Computed values

r2SCAN run on tetragonal ordered In0.75Al0.25P (I-42m, no. 121), (100)-plane biaxial strain: -0.8% finished: computed minimum direct energy gap = 1.680 eV [experimental value: In0.75Al0.25P (alloy, P63mc): band gap 2.05 eV (nanostructure, 300 K, cathodoluminescence)]
SCAN+rVV10 run on triclinic NSe2O (P-1, no. 2), at a pressure of 0.5 GPa finished: computed minimum direct energy gap = 1.386 eV
HSE06 run on hexagonal ZnCsAs (P-6m2, no. 187) finished: computed minimum direct energy gap = 1.083 eV
DSH run on rock-salt GaN, (111) biaxial strain, ε∥ = -3%, ε⊥ = 0 finished: computed minimum direct energy gap = 5.101 eV [experimental value: unstrained GaN (wurtzite, P63mc): band gap 3.51 eV (2 K)]
BLYP run on orthorhombic TaZn2N3 (Cmc21, no. 36) finished: computed minimum direct energy gap = 2.444 eV
DD-PBE0 run on InAlBP3 (Cm), -1.2% uniaxial strain along [010] finished: computed minimum direct energy gap = 1.146 eV
HSEsol run on rhombohedral ordered Ga0.75Al0.25P (R3m, no. 160), [0001] axis strained uniaxially by -1.6% finished: computed minimum direct energy gap = 2.336 eV
HSE12 run on monoclinic Ag2SrBaS2Se (Cm, no. 8), at a pressure of 2 GPa finished: computed minimum direct energy gap = 2.311 eV